| Crystal | Space group | Theory | Result | measured |
|---|---|---|---|---|
| cubic Rb2NaScI6 | Fm-3m | r²SCAN+rVV10 | enthalpy of formation -1.53 eV atom⁻¹ | - |
| hexagonal Hf3HgB4 | P-6m2 | PBEsol | phonon contribution to the resistivity at room temperature along the best-conducting axis, including spin-orbit effects 8.42 micro-ohm cm; anisotropy of the resistivity tensor (largest/smallest eigenvalue) with spin-orbit effects 9.51; phonon contribution to the resistivity at 77 K (Ziman formula, spin-orbit effects included) 1.90 micro-ohm cm; phonon-limited TCR at room temperature with SOC 0.393 % per K; τ_Drude (300 K, SOC) 23.8 fs; ħω_p (PBEsol+SOC) 4.14 eV | - |
| orthorhombic NbNS | Pmmn | r2SCAN | DOS effective mass of electrons mde 1.55 m₀; lightest principal electron mass 0.19 m₀; energy separation to the next conduction band at the CBM 0.26 eV; hole DOS mass 0.42 m₀; mh* along the lightest direction 0.14 m₀; mh* along the heaviest direction 3.15 m₀ | - |
| orthorhombic SnClF | Aem2 | r2SCAN | total magnetic moment per atom 0.00 μB/atom | - |
| trigonal Ag3AsI6 | P-3 | r²SCAN+rVV10 | D_calc 5.41 g/cm^3; ΔE vs. competing phases 11 meV atom⁻¹; energy of cohesion 2.36 eV atom⁻¹ | - |
| rhombohedral CdZrO3 | R-3 | r²SCAN+rVV10 | volume per atom 13.2 A^3/atom | - |
| anatase (TiO2) | - | vdW-DF3-opt2 | computed band gap 2.06 eV | band gap 3.4 eV |
| tetragonal Cu2GaAlS4 | I-4 | r2SCAN | total magnetic moment per atom 0.00 μB/atom | - |
| orthorhombic Ti2NbB4 | Pmm2 | PBEsol | computed band gap 0.00 eV | - |
| MgAl2SiP4 | I-4 | LDA | attenuation length at a wavelength of 30.4 nm from time-dependent DFT 287.4 nm; attenuation length at a wavelength of 58.4 nm from time-dependent DFT 54.5 nm; reflectance at a wavelength of 30.4 nm from time-dependent density functional theory 0.14 %; reflectance at a wavelength of 58.4 nm from time-dependent density functional theory 4.5 %; ratio of the absorption depth at 30.4 nm to that at 58.4 nm 5.3 | - |
| scheelite-type SrMoO4 | I41/a | r²SCAN, of the electrons alone, at long wavelengths | real part of the refractive index 1.859; birefringence Δn 0.002 | refractive index 1.91 (at 589 nm) |
| hexagonal SrCuAs | P63/mmc | HSE06 | total magnetic moment per atom 0.00 μB/atom | - |
| HgPdS2 | P21/c | HSE06 with spin-orbit coupling | computed band gap 1.48 eV | - |
| rhombohedral Tl3SbS3 | R3m | HSE06 | computed band gap 1.93 eV | band gap 1.78 eV (optical spectroscopy) |
| trigonal NaTc3O9 | P-3m1 | r2SCAN | enthalpy of formation -1.59 eV atom⁻¹ | - |
| trigonal Na10Ba2O7 | P-3m1 | r²SCAN+rVV10 | D_calc 3.54 g/cm^3; ΔE vs. competing phases 2 meV atom⁻¹; energy of cohesion 3.57 eV atom⁻¹ | - |